First-principles data

| Formula | Space group | System | lab value | Functional | Remark | Theoretical Eg (direct) [eV] |
|---|---|---|---|---|---|---|
| rhombohedral MoSe2 | - | freestanding sheet, N = 2 layers | bulk MoSe2 (P63/mmc): smallest direct gap = 1.42 eV (bulk) | HSE06@PBE | doubtful: the step to a band edge, which was taken from another method's bands, may not hold here | 1.918 |
| beta-HgS | F-43m | (110) surface, 8.3 Å film | HgS (F-43m): optical gap = 0.54 eV (film, absorption edge from transmission and reflection) | r2SCAN | - | 1.000 |
| Al1 N3 Sc2 | I4/mmm | - | - | LDA | doubtful: the gap is so narrow that the bands may be crossed or inverted | 0.257 |
| ordered In0.5Al0.5Sb(11-20) surface | P3m1 | 11.2 Å thick layer | - | PBEsol | - | 1.131 |
| CaMg2Sb2 | - | (0001) film, about 8 Å thick, with Zn for the outermost Mg | - | HSE06@PBE | - | 0.901 |
| ordered WS1.5Te0.5 | Pmn21 | freestanding sheet, N = 3 layers | - | LDA | doubtful: the gap is so narrow that the bands may be crossed or inverted | 0.208 |
| CuPt-ordered Ga0.5Al0.5As(11-20) surface | R3m | 14.0 Å thick layer | - | HSE06@PBE | - | 1.801 |
| Cd3 S1 Se1 Te1(010) surface | Imm2 | 6.6 Å thick layer | - | HSE06@PBE | - | 1.910 |
| Al1 Ga5 N6(10-10) surface | P31m | 4.8 Å thick layer | - | PBEsol | - | 1.412 |
| Al1 As1 Ga2 P2(11-20) surface | P3m1 | 7.9 Å thick layer | - | PBE | - | 1.547 |
| As2 Ga2 In3 P3(010) surface | Imm2 | 6.1 Å thick layer | - | PBE0 | - | 1.914 |
| delta-CsPbI3 | Pnma | - | - | HSE06 | - | 3.239 |
| cubic Na3Bi(110) surface | - | 16.1 Å thick layer | Na3Bi (P63/mmc): band gap = 0.36 eV (film, 1 layer, 5 K, scanning tunnelling spectroscopy) | HSE06 | doubtful: the gap is so narrow that the bands may be crossed or inverted | 0.136 |
| B1 BaO(110) surface | - | 7.8 Å thick layer | bulk BaO (NaCl type, Fm-3m): smallest direct gap = 3.98 eV (single crystal, 2 K, direct gap at X point) | HSE06@PBE | - | 3.060 |
| orthorhombic ZnGeN2 | Pna21 | (100) surface, 13.6 Å film | bulk ZnGeN2 (Pna21): band gap = 3.2 eV (powder, diffuse reflectance at room temperature) | PBEsol | - | 1.039 |
| ordered W0.5Mo0.5Se2 | Pmma | freestanding sheet, N = 3 layers | bulk W0.5Mo0.5Se2 (alloy, P63/mmc): smallest direct gap = 1.6 eV (80 K, reflectance) | HSE06@PBE | - | 1.668 |
| Hf1 O4 Sn1 | Cmmm | - | - | LDA | - | 2.010 |
| C(110) surface | Fd-3m | slab thickness 7.5 Å, H-passivated | bulk C (diamond, Fd-3m): smallest direct gap = 7.3 eV (Γ25'v to Γ15c) | GLLB-SC | - | 5.270 |
| As1 I1 Mg2(11-20) surface | R3m | 8.8 Å thick layer | - | LDA | - | 1.295 |
| HfSn2Se6 | C2/m | sheet, 1 layer | - | HSE06@PBE | - | 1.546 |
| Al2 As1 In1 N2(11-20) surface | P3m1 | 7.0 Å thick layer | - | LDA | doubtful: the gap is so narrow that the bands may be crossed or inverted | 0.188 |
| Mg3 P2 | P-3m1 | - | Mg3 P2 (Ia-3): band gap = 1.6 eV (approximate value) | LDA | - | 1.679 |
| Ga3InN4 | Cm | (010) surface, 8.3 Å film | In0.25Ga0.75N (alloy, wurtzite, P63mc): band gap = 2.71 eV (film, spectroscopic ellipsometry) | HSE06@PBE | - | 2.102 |
| La2 O2 Te1 | I4/mmm | - | - | HSE06 | - | 3.061 |
| HfO2 | P42/nmc | - | HfO2 (phase not stated): smallest direct gap = 5.9 eV | r2SCAN | - | 5.295 |
| ordered Hf0.5Ti0.5O2(001) surface | P2/c | 10.2 Å thick layer | - | revPBE | - | 2.091 |
| Hf1 O4 Si1(010) surface | Cmmm | 16.4 Å thick layer | - | HSE06@PBE | - | 3.409 |
| In1 P1 | - | (110)-cut slab, t ≈ 8 Å, outermost P atoms replaced with As | - | PBE0@PBE | - | 2.438 |
| ordered Ge0.5Si0.5O2(100) surface | Pmn21 | 4.1 Å thick layer | - | PBE0@PBE | - | 2.910 |
| zinc-blende ZnO | - | - | band gap = 3.27 eV (zinc blende) | HSE06@PBE | - | 2.357 |
| zinc-blende SiGe | F-43m | (110) surface, 15.9 Å film, hydrogen-capped | - | r2SCAN | - | 1.147 |
| tetragonal SrTiO3 | I4/mcm | - | band gap = 3.26 eV (perovskite, single crystal, 3 K, optical absorption) | rev-vdW-DF2 | - | 1.940 |